Calculated properties

## orthorhombic BiO4I (space group No. 29)
GGA-PBE results
energy of formation: -0.74 eV per atom

## fluorite-type PrH2
LAK results
volume: 14.8 Å³ per atom
experiment: volume 13.99 Å³/atom (diffraction)

## t-Na3SbS4
OFR2 results
lattice constant a: 7.053 Å
lattice constant c: 7.213 Å
experiment: a = 7.167, c = 7.299 Å (298 K, powder XRD)

## Ni3Sn-type Al3La
MACE-MPA-0 (a learned potential that was trained on PBE), at its own relaxed structure and not DFT's results
volume: 22.1 Å³ per atom